Simulation summary

- GaAl4As5 (R3m, No. 160): SevenNet-l3i5 (machine-learned potential) volume 24 Å³/atom
- Al4In4Te2Se3S3 (P3m1, No. 156): DFT (LDA) volume 26 Å³/atom
- digallium pentatelluride (I4/m, No. 87): PET-OMat-S (machine-learned potential) volume 34 Å³/atom
- Hf2TiC3 (Immm, No. 71): DFT-PBEsol volume 11 Å³/atom
- Ga2Sc2P3N (I4/mmm, No. 139): MACE-MPA-0 (machine-learned potential) volume 16 Å³/atom
- IrCoSi2 (P21): MACE-MPA-0 (machine-learned potential) volume 12 Å³/atom
- LiWO3 (R-3c): DFT-r2SCAN volume 10 Å³/atom
- tetragonal BaO2 (I4/mmm): DFT-r2SCAN volume 17 Å³/atom; vs experiment: volume = 16.33 Å³/atom (diffraction)
- MgZnTe2 (P3m1): DFT-PBEsol volume 31 Å³/atom
- AlGaCl6 (C2, No. 5): PET-MAD-S 1.6+D3(BJ) (machine-learned potential) volume 22 Å³/atom
- YAl5N6 (P2/m): DFT-r2SCAN volume 9 Å³/atom
- V3Al3Bi2Sb (C2, No. 5): PET-OMat-S (machine-learned potential) volume 18 Å³/atom
- Pd4SiGe3 (Pm): MACE-MPA-0 (machine-learned potential) volume 16 Å³/atom
- Mg2ZnPd (Fm-3m, No. 225): DFT-PBE volume 17 Å³/atom
- 4H-silicon carbide: DFT (LDA) volume 10 Å³/atom; vs experiment: SiC (27-layer polytype, R3m): volume = 10.34 Å³/atom (diffraction)
- TaP (P-6m2): MACE-MPA-0 (machine-learned potential) volume 15 Å³/atom